Simulation summary

[optB88-vdW] tetragonal Ir-Ni-Cu compound IrNi2Cu (P4/mmm, #123) (remark: doubtful: it includes the strain energy of another functional's geometry): energy relative to the Pmmm order = 65.95 meV/atom
[SevenNet-0 (machine-learned potential)] tetragonal Fe-Pt-Ni compound FePt2Ni (P4/mmm, #123), uniaxially strained by -2% along [001]: volume = 13.5 Å³/atom
[GGA-PBEsol] GaInO3 (R3): elastic constant C33 = 208.2 GPa, elastic constant C44 = 49.58 GPa
[GGA-PBEsol] trigonal tin nitride Sn3N4 (P31c, #159), +2.4% axial strain along [1-100] at fixed cross-section: energy relative to the unstrained cell = 5.475 meV/atom, uniaxial stress, positive in tension = 4.303 GPa
[GLLB-SC] SnSSe, sheet: hole mass (harmonic mean over directions) = 0.422 m_e
[optB88-vdW] Ti2TaRu3 (Cmmm), +0.75% shear strain between [001] and [100] (remark: doubtful): density of states within about 0.4 eV of the Fermi level = 0.598 states/eV per atom
[MACE-MPA-0 (machine-learned potential)] HfTi3Si4 (Pmn21), Pmn21 order with 40% unlike pairs: energy relative to the P21/m order with 30% unlike pairs = 0.245 meV/atom
[r²SCAN] rhombohedral perovskite KNbO3: formation energy = -2.81 eV/atom; vs measured: KNbO3 (orthorhombic perovskite, Amm2): formation enthalpy -1336 kJ/mol (powder, 298 K, oxide melt solution calorimetry with thermochemical cycle)
[r²SCAN] trigonal barium tin sulfide BaSnS3 (P3m1, #156) (remark: doubtful: it includes the strain energy of another functional's geometry): formation energy = -0.93 eV/atom
[PBEsol0] In6SbAs2P3 (P31m), -1% biaxial strain in the (0001) plane: computed band gap = 1.03 eV
[GGA-PBEsol] GeMgO4Sn2, isolated sheet, uniaxially strained by -0.8% along a shortest lattice vector: transverse strain in the plane = 0.825 %
[PET-OMat-S (machine-learned potential)] cubic Zr-Ag compound ZrAg5 (F-43m, #216) (remark: without LO-TO splitting): highest zone-center phonon frequency = 275 cm-1
[PW91] RhNiAl2 (P4/mmm), +2.4% uniaxial strain along [001]: density of states within about 0.2 eV of the Fermi level = 0.422 states/eV per atom, mean Fermi velocity = 4.748 10⁵ m/s, energy relative to the unstrained cell = 2.556 meV/atom, uniaxial stress, positive in tension = 2.662 GPa
[GGA-PBEsol] orthorhombic AsGaPSb (Pmm2, #25): volume = 25.8 Å³/atom
[GGA-PBE] trigonal ordered Ga0.75Al0.25As (P3m1, #156), at 3 gigapascals: mean electron effective mass = 0.05 m_e
[GGA-PBEsol] orthorhombic Ge2Si3Sn (Imm2, #44) (remark: doubtful: the gap is so narrow that the bands may be crossed or inverted): computed band gap = 0.02 eV
[CHGNet 0.3.0 (machine-learned potential)] rhombohedral C7NbSi6 (R3m, #160), -1% equibiaxial strain in (0001): volume = 10.9 Å³/atom
[MACE-MPA-0 (machine-learned potential)] tetragonal ordered Hf0.25Zr0.5Ti0.25Se2 (P-42m, #111): formation energy = -1.02 eV/atom
[revTPSS] hexagonal ordered Ta0.5Nb0.5N (P-6m2, #187), at 6 gigapascals: density of states within about 0.2 eV of the Fermi level = 0.067 states/eV per atom
[r²SCAN] hexagonal yttrium aluminum phosphide Y5AlP6 (P-6m2, #187) (remark: doubtful: it includes the strain energy of another functional's geometry): formation energy = -1.33 eV/atom
[HSE06] tetragonal GeHfO4 (P-4m2, #115): computed smallest direct gap = 2.510 eV
[GGA-PBEsol] chalcopyrite As2SiZn: volume = 21.4 Å³/atom
[SevenNet-l3i5+D3(BJ) (machine-learned potential)] monoclinic AsB3Ga3N5 (Cm, #8), +2.4% axial strain along [100] at fixed cross-section: energy relative to the unstrained cell = 2.709 meV/atom, uniaxial stress, positive in tension = 3.219 GPa
[GGA-PBEsol] 2H-CSi, uniaxially strained by -0.5% along [0001]: computed smallest direct gap = 3.794 eV; vs measured: unstrained CSi (3C, F-43m): smallest direct gap 6.0 eV (298 K)
[GGA-PBEsol] tetragonal Co-Ag-Al compound CoAgAl2 (P4/mmm, #123), -1.2% equibiaxial strain in (001): net magnetic moment = 0.12 μB/atom
[LDA] tetragonal strontium titanium vanadium oxide Sr2TiVO6 (P4/mmm, #123): density of states within about 0.2 eV of the Fermi level = 0.264 states/eV per atom, spin polarisation near the Fermi level = 30.41 %, largest spin moment on one atom = 0.444 μB
[GGA-PBEsol] MgZnO2 (P-6m2) (remark: without LO-TO splitting): highest zone-center phonon frequency = 507 cm-1
[LDA] tetragonal Al7As6Sb (I-4m2, #119) (remark: doubtful): hole mass (harmonic mean over directions) = 0.274 m_e
[WC] CrMoN2 (P4/mmm): computed band gap = 0.00 eV
[GGA-PBEsol] Sn2NBr, sheet: computed band gap = 0.44 eV
[PET-MAD-S 1.6 (machine-learned potential)] PbGe2Se3 (P-3m1), on the lattice of PbSn2Se3 (remark: without LO-TO splitting): highest zone-center phonon frequency = 155 cm-1
[GGA-PBEsol] chalcopyrite-type P2SiZn: computed smallest direct gap = 1.166 eV; vs measured: smallest direct gap 3.03 eV (80 K, thermoreflection)